PET-OMat-S (machine-learned potential) predicts that Sc3Ni2Cd in P4/mmm has an atomic volume of 18.0 A^3/atom.
HSE06+D3(BJ) predicts that C5H8NO3PS in P21/c has an atomic volume of 10.1 A^3/atom. As measured, it has a volume of 10.47 Å³/atom (180 K, diffraction).
PET-MAD-S 1.6 (machine-learned potential) predicts that Ti2NbNi3Cu3Al3 in Imm2 (pressure: 10 GPa) has an atomic volume of 12.3 A^3/atom.
PET-OMat-S (machine-learned potential) predicts that ScAl5B2N8 in P3m1 has an atomic volume of 10.0 A^3/atom.
r²SCAN gives SbSO in I4/mmm (pressure: 2 GPa) an atomic volume of 17.0 A^3/atom.
r²SCAN gives ZnAlInS2Te2 in C2 an atomic volume of 27.7 A^3/atom.
r²SCAN predicts that Cs2PdSe2 in Immm has an atomic volume of 32.8 A^3/atom.
BEEF-vdW gives Al2P2SnO8 in P-3 an atomic volume of 17.8 A^3/atom.